First-principles data

As1 Cu1 F3 Li4 (No. 191), external pressure of 3 GPa by WC → near-Fermi-level density of states (DOS, window half-width ≈ 0.2 eV) 0.431 states/eV per atom
TaNbN2 (Pmm2), +3% shear strain between [100] and [001] by PBE → near-Fermi-level density of states (DOS, window half-width ≈ 0.2 eV) 0.065 states/eV per atom, total energy per atom referenced to zero strain 7.006 meV per atom, τ 6.737 GPa
ThCr2Si2-type YIr2Si2, external pressure of 3 GPa by r2SCAN → near-Fermi-level density of states (DOS, window half-width ≈ 0.2 eV) 0.309 states/eV per atom
C15 HfCo2 (Fd-3m), spins alternating (001) planes by PBE (remark: doubtful) → near-Fermi-level density of states (DOS, window half-width ≈ 0.2 eV) 1.421 states/eV per atom
Li1 Pt1 Si1 (No. 216) by PBEsol → near-Fermi-level density of states (DOS, window half-width ≈ 0.2 eV) 0.436 states/eV per atom, avg. Fermi velocity vF 8.354 10⁵ m/s
Al1 Bi1 Te2 Zr2 (No. 115) by PBEsol (remark: doubtful) → near-Fermi-level density of states (DOS, window half-width ≈ 0.2 eV) 0.233 states/eV per atom
S2 Se4 Sn2 W1 (No. 156) by rev-vdW-DF2 → near-Fermi-level density of states (DOS, window half-width ≈ 0.2 eV) 0.217 states/eV per atom
PbHgSeTe (R3m) by LDA → near-Fermi-level density of states (DOS, window half-width ≈ 0.2 eV) 0.296 states/eV per atom, avg. Fermi velocity vF 6.379 10⁵ m/s
TiNbO4 (I-4m2), +4.5% uniaxial strain along [001] by PBEsol → near-Fermi-level density of states (DOS, window half-width ≈ 0.2 eV) 0.608 states/eV per atom, DOS spin polarization near EF 71.22 %, largest atomic spin magnetic moment 0.451 μB, total energy per atom referenced to zero strain 5.247 meV per atom, uniaxial stress (tension positive) 3.300 GPa
In (No. 221) by PBEsol → near-Fermi-level density of states (DOS, window half-width ≈ 0.2 eV) 0.531 states/eV per atom, avg. Fermi velocity vF 13.71 10⁵ m/s, C11 89.88 GPa, C12 16.59 GPa, C44 -5.77 GPa
Co3 Ta1 (No. 221), using the TaRu3 cell parameters by LDA → near-Fermi-level density of states (DOS, window half-width ≈ 0.2 eV) 1.172 states/eV per atom, avg. Fermi velocity vF 1.935 10⁵ m/s, DOS spin polarization near EF -59.78 %, largest atomic spin magnetic moment 0.676 μB
ZrZn3 (P63/mmc) by PBE → near-Fermi-level density of states (DOS, window half-width ≈ 0.2 eV) 0.438 states/eV per atom
Co1 Ir2 Ni1 Si4 (No. 6) by RPBE (remark: doubtful) → near-Fermi-level density of states (DOS, window half-width ≈ 0.2 eV) 0.254 states/eV per atom
Cd4 Cu1 P3 (No. 187), external pressure of 1 GPa by LDA → near-Fermi-level density of states (DOS, window half-width ≈ 0.2 eV) 0.310 states/eV per atom
C15 CaRh2, external pressure of 7.5 GPa by PBE → near-Fermi-level density of states (DOS, window half-width ≈ 0.2 eV) 1.026 states/eV per atom
Co1 Ni1 Ru1 Si6 (No. 156), uniaxially strained by +2% along [1-100], zero transverse strain by PBE → near-Fermi-level density of states (DOS, window half-width ≈ 0.2 eV) 0.357 states/eV per atom
NiZnSe2 (R-3m), -0.8% biaxial strain in the (0001) plane by PBEsol → near-Fermi-level density of states (DOS, window half-width ≈ 0.2 eV) 0.564 states/eV per atom, avg. Fermi velocity vF 5.417 10⁵ m/s, total energy per atom referenced to zero strain 0.867 meV per atom, average in-plane stress (σxx + σyy)/2 (tensile > 0) -1.165 GPa
Si2 Ti1 V1 (No. 65), [001] axis strained uniaxially by +1.5% by PBEsol → near-Fermi-level density of states (DOS, window half-width ≈ 0.2 eV) 0.648 states/eV per atom, total energy per atom referenced to zero strain 1.500 meV per atom, uniaxial stress (tension positive) 2.144 GPa
LaIn3 (Pm-3m) by PBE → near-Fermi-level density of states (DOS, window half-width ≈ 0.2 eV) 0.529 states/eV per atom
Ru1 Si2 (No. 225) by PBEsol → near-Fermi-level density of states (DOS, window half-width ≈ 0.2 eV) 0.734 states/eV per atom, avg. Fermi velocity vF 5.720 10⁵ m/s
Ir1 O6 Sr2 Ti1 (No. 87) by r2SCAN → near-Fermi-level density of states (DOS, window half-width ≈ 0.2 eV) 0.449 states/eV per atom
ordered Hf0.8Zr0.2N (No. 166), external pressure of 6 GPa by PBEsol → near-Fermi-level density of states (DOS, window half-width ≈ 0.2 eV) 0.295 states/eV per atom
Cd1 Cr2 O6 Si1 (No. 164) by LDA → near-Fermi-level density of states (DOS, window half-width ≈ 0.2 eV) 0.418 states/eV per atom, DOS spin polarization near EF -21.12 %, largest atomic spin magnetic moment 2.171 μB
NbN (Fm-3m) by PBE → near-Fermi-level density of states (DOS, window half-width ≈ 0.2 eV) 0.501 states/eV per atom, polycrystalline shear modulus in the Voigt-Reuss-Hill approximation 123.2 GPa, VRH Young's modulus 326.3 GPa, C11 648.6 GPa, C12 139.7 GPa, C44 72.27 GPa [expt.: shear modulus 165 GPa (Voigt average of elastic constants measured by neutron scattering), Young's modulus 360 GPa (cubic, 298 K), C11 608 GPa (295 K, neutron scattering), C12 134 GPa (295 K, neutron scattering), C44 117 GPa (295 K, neutron scattering)]